{"formula": "CoFe₂Pt", "sg": "No. 10", "xc": "DFT-LDA", "total magnetic moment per atom [Bohr magnetons per atom]": 1.83}
{"formula": "willemite-II trisilicon tetranitride", "sg": "No. 220", "case": "uniaxial strain ∥ [001]: +1.5%", "xc": "HSE06@PBE", "theoretical smallest direct gap [eV]": 5.641, "observed": "unstrained Si3N4 (γ, spinel, Fd-3m): band gap = 5.05 eV (direct)"}
{"formula": "bcc molybdenum", "xc": "PET-OMAD-S (machine-learned potential)", "polycrystalline shear modulus in the Voigt-Reuss-Hill approximation [GPa]": 92.32, "VRH Young's modulus [GPa]": 247.5, "single-crystal elastic constant C11 [GPa]": 425.0, "single-crystal elastic constant C12 [GPa]": 175.3, "single-crystal elastic constant C44 [GPa]": 75.31, "Poisson's ratio (Voigt–Reuss–Hill average)": 0.341, "observed": "shear modulus = 125 GPa (bcc, polycrystal), Young's modulus = 324 GPa (bcc), C11 = 455 GPa (single crystal), C12 = 176 GPa (bcc, single crystal, 298 K), C44 = 109 GPa (single crystal, 293 K), Poisson's ratio = 0.32"}
{"formula": "Ag2ZnHgAs2S6", "sg": "P1", "xc": "GGA-PBEsol", "E_f [eV atom⁻¹]": -0.23}
{"formula": "hcp Zn", "sg": "P63/mmc", "case": "+2% uniaxial strain along [0001], other dimensions held", "xc": "GGA-PBE", "average DOS within approximately ±0.2 eV of the Fermi level [states/eV per atom]": 0.194, "stress along the uniaxial loading direction (positive for tension) [GPa]": 2.333}
{"formula": "N₂NbTa", "sg": "No. 38", "xc": "GGA-PBEsol", "E_f [eV atom⁻¹]": -1.37}
{"formula": "N₂NbV", "sg": "No. 156", "case": "-1% biaxial strain parallel to (0001)", "xc": "WC", "average DOS within approximately ±0.2 eV of the Fermi level [states/eV per atom]": 0.366}
{"formula": "monoclinic indium digermanate", "case": "+1.2% biaxial strain parallel to (010)", "xc": "GGA-PBE", "theoretical smallest direct gap [eV]": 1.694, "observed": "unstrained In2Ge2O7 (C2/m): band gap = 4.43 eV"}
{"formula": "AlCu", "sg": "No. 166", "xc": "r2SCAN meta-GGA", "average volume per atom [Å³ per atom]": 13.3, "observed": "AlCu (C2/m): volume = 14.03 Å³/atom (diffraction)"}
{"formula": "KCaCO3F", "sg": "P-6m2", "case": "-2.4% biaxial strain in the (0001) plane", "xc": "GGA-PBEsol", "a [angstrom]": 4.955, "lattice parameter c [angstrom]": 4.498, "crystal density [g/cm3]": 2.746, "average nearest-neighbour interatomic distance [angstrom]": 1.771, "minimum first-shell coordination distance d_min of O [angstrom]": 1.290, "distance from O to its farthest first-shell neighbor [angstrom]": 1.290, "observed": "unstrained KCaCO3F (P-6m2): a = 5.097, c = 4.455 Å"}
{"formula": "YNbSe2Te2", "sg": "P-6m2", "xc": "PBE+D3(BJ)", "average volume per atom [Å³ per atom]": 26.2}
{"formula": "C₈HfSi₇", "sg": "No. 156", "xc": "DFT-LDA", "harmonic mean of the directional hole effective masses [m_e]": 0.847}